We ran DFT-PBE on SrZrO3 (space group Pnma) (remark: doubtful: it includes the strain energy of another functional's geometry) and found that its formation energy is -3.3 eV/atom. As measured, SrZrO3 (Pnma) has a formation enthalpy of -1778.2 kJ/mol (298 K). When HfNb (space group R-3m) is calculated with PET-OMat-S (machine-learned potential), the formation energy is 0.2 eV/atom. When TiCu (space group P3m1) is calculated with DFT-PBEsol, the formation energy is 0.1 eV/atom. When TiCu (P4/nmm) is measured, the formation enthalpy is -0.0995 eV/atom (powder, high-temperature calorimetry). When Sr2ZrHfO6 (space group Amm2) (initial symmetry: Cm (No. 8)) is calculated with MACE-MPA-0 (machine-learned potential), the formation energy is -3.4 eV/atom. When Pt5NiSi3 (space group Amm2) is calculated with DFT-PBEsol, the formation energy is -0.7 eV/atom. When GeSn5N8 (space group Pm) is calculated with SevenNet-0 (machine-learned potential), the formation energy is 0.2 eV/atom. We ran DFT-PBEsol on In2AlBP4 (space group Cm) and found that its formation energy is -0.1 eV/atom. When CuCo6 (space group Cmcm) is calculated with DFT-PBEsol, the formation energy is 0.3 eV/atom. When TaNbBi2O10 (space group Pm) is calculated with DFT-r2SCAN, the formation energy is -1.8 eV/atom. When AgCuIn2Se4 (space group I-4) is calculated with MACE-MPA-0+D3(BJ) (machine-learned potential), the formation energy is -0.4 eV/atom. When hexagonal nickel(II) telluride is calculated with SevenNet-l3i5 (machine-learned potential), the formation energy is -0.2 eV/atom. In the lab, NiTe (P63/mmc) shows a formation enthalpy of -37.6 kJ/mol (NiAs type, 298 K). When BaPSe3 (space group P21/c) is calculated with DFT-PBE (remark: doubtful: it includes the strain energy of another functional's geometry), the formation energy is -1.0 eV/atom.